Computed values

r2SCAN+U gives CrTi2O5 (Pmma) a V/N of 10.9 Å³/atom. In the lab, CrTi2O5 (C2/c) shows a volume of 10.37 Å³/atom (diffraction).

DFT (r2SCAN) gives the Y-Co-Al compound Y2Co3Al (P4332) a V/N of 16.5 Å³/atom.